At the DFT-r2SCAN level, the (10-1) surface of ZrFe2P12 (C2/c) (remark: on (10−1), with the saddle 0.08 eV below the gas) shows a r2SCAN E_act for surface dissociation of NH3 (gas-phase initial state) of 0.00 eV. At the DFT-r2SCAN level, Y2Ni2Ga (Immm) shows a compression modulus of 99 GPa. According to HSE06, as a correction to r2SCAN+rVV10, the (10-12) surface plane of BaCu2GeS4 (P3_121) has a HSE06 ionization potential of 5.50 eV and an EA (HSE06, most stable surface) of 3.08 eV. At the the study of a defect (r2SCAN, against HSE06's band edges) level, the Mg interstitial in Sc2In4O9 (P-3c1) shows a defect formation energy at mid-gap under the most favorable growth conditions of -0.22 eV and a ΔE_f of the interstitial (E_F at mid-gap, μ of the pure element) of -3.10 eV. At the DFT-r2SCAN level, NiCuSnSb (Pmma) shows a theoretical density of 8.38 g/cc, a decomposition energy (negative if stable) of 25 meV/atom, a cohesive energy of the solid of 3.70 eV/atom and a density of states at the Fermi energy of 0.41 per eV per atom. Experimentally, Si (Fd-3m) has a surface energy of 1.24 J/m². At the DFT-r2SCAN level, the (0001) surface plane of hexagonal diamond Si shows an E_surf of 1.80 J m-2. According to DFT-r2SCAN, the (10-10) surface of Y4TlInSe2 (P-6m2) has a r²SCAN adsorption energy E_ads of molecularly adsorbed NH3 of -1.02 eV. According to DFT-r2SCAN, CuCdAlTe3 (Cm) has a modulus of rigidity of 21 GPa and a modulus of elasticity of 56 GPa. At the r2SCAN+rVV10 level, RhW7Se16 (Amm2) shows a modulus of rigidity of 33 GPa and a modulus of elasticity of 80 GPa. According to band alignment in G0W0 (on r2SCAN's bands), the (110) surface plane of ordered BeSn0.5Si0.5P2 (I-4) has a G0W0 ionization potential of 6.23 eV and a depth of the G0W0 conduction band minimum below the vacuum level at the most stable surface of 4.36 eV. At the DFT-PBEsol level, RhO2 (P4_2/mnm) shows a mean surface energy of the equilibrium morphology of 1.58 J m-2, a relative area of the most exposed facet family in the Wulff construction of 46 %, an equilibrium morphology flatness of 1, an equilibrium crystal shape (ECS) elongation of 1.11, a sphericity of the equilibrium crystal shape of 0.91 and an energy of formation of a 5 nm nanocrystal of -0.763 eV/atom. According to DFT-r2SCAN, La3SnO2 (I4/mmm) has a theoretical density of 6.61 g/cc, a decomposition energy (negative if stable) of 16 meV/atom, a cohesive energy of the solid of 5.86 eV/atom and a density of states at the Fermi energy of 0.35 per eV per atom. At the DFT-HSE06 level, La7Ta8VO8N16 (P1) shows a heat of formation of -1.96 eV/atom. When Zr2TlC (P63/mmc) is measured, the density is 9.17 g/cm³ (M2AX (211 MAX phase), theoretical density from lattice parameters). At the DFT-r2SCAN level, Zr2TlC (P63/mmc) shows a theoretical density of 8.93 g/cc, a decomposition energy (negative if stable) of -63 meV/atom, a cohesive energy of the solid of 6.02 eV/atom and a density of states at the Fermi energy of 0.28 per eV per atom. According to r2SCAN+rVV10, LiSrB3S6 (Cc) has a theoretical density of 2.35 g/cc, a decomposition energy (negative if stable) of 11 meV/atom and a cohesive energy of the solid of 4.76 eV/atom. At the DFT-r2SCAN level, the He interstitial in MgNiSi2O6 (C2/c) shows a M_tot(host cell + one He atom) − M_tot(host cell) of 0.00 Bohr magnetons. According to DFT-r2SCAN, interstitial F in Ti4Ni2P3 (Amm2) has an E_bind (single F interstitial) of 1.06 eV, a ΔV on adding one F atom of 12.3 Å³ and a M_tot(host cell + one F atom) − M_tot(host cell) of 0.00 Bohr magnetons. According to HSEsol, AgHg2InSe4 (Cm) has a V/N of 27.8 Å³ per atom. According to DFT-r2SCAN, LaPdTl (P-62m) has a theoretical density of 10.11 g/cc, a decomposition energy (negative if stable) of -33 meV/atom, a cohesive energy of the solid of 4.12 eV/atom and a density of states at the Fermi energy of 0.71 per eV per atom. At the r2SCAN+rVV10 level, the (100) surface of Sc4Se5S (C2/m) shows a work function Φ of 5.28 eV. According to DFT-r2SCAN, a neutral N-site vacancy in CaHfN2 (P4_32_12) has a total magnetic moment change ΔM upon vacancy formation of 0.00 Bohr magnetons. At the r2SCANh level, Ca16Sn15PO48 (P-1) shows a magnetic moment of 0.00 μB/atom. According to DFT-r2SCAN, Mn5Ni8Ge3 (Pm-3m) has a V/N of 12.2 Å³ per atom. At the DFT-r2SCAN level, SrY7Mo8F48 (R-3) shows a heat of formation of -3.45 eV/atom. According to DFT-r2SCAN, the (21-30) surface plane of Zr2Ni3Si (P6_3/mmc) (without spin polarization) has a work function Φ of 3.96 eV. At the PBE0 level, Sr3YMg8(PO4)8 (P3) shows a theoretical band gap of 1.56 eV. According to DFT-r2SCAN, La3PdCu5 (P-62m) has a magnetic moment of 0.00 μB/atom. As measured, La2O3 (Ia-3) has a volume of 18.62 Å³/atom (diffraction). At the DFT-HSE06 level, cubic La2O3 (Ia-3) shows a V/N of 18.3 Å³ per atom. At the DFT-r2SCAN level, SrLa4Si3O13 (P-3) shows a theoretical density of 5.25 g/cc, a decomposition energy (negative if stable) of -41 meV/atom and a cohesive energy of the solid of 6.83 eV/atom. At the DFT-r2SCAN level, the (10-10) surface plane of Mg2IrGa3 (P6_3/mmc) shows a work function Φ of 3.84 eV. According to DFT-r2SCAN, Sc10S13F (Pm) (no spin) has a theoretical density of 3.23 g/cc, a cohesive energy of the solid of 5.53 eV/atom and a density of states at the Fermi energy of 0.322 per eV per atom. According to DFT-r2SCAN, the (211) surface plane of Zr3Zn3N (Fd-3m) has an E_surf of 1.89 J m-2.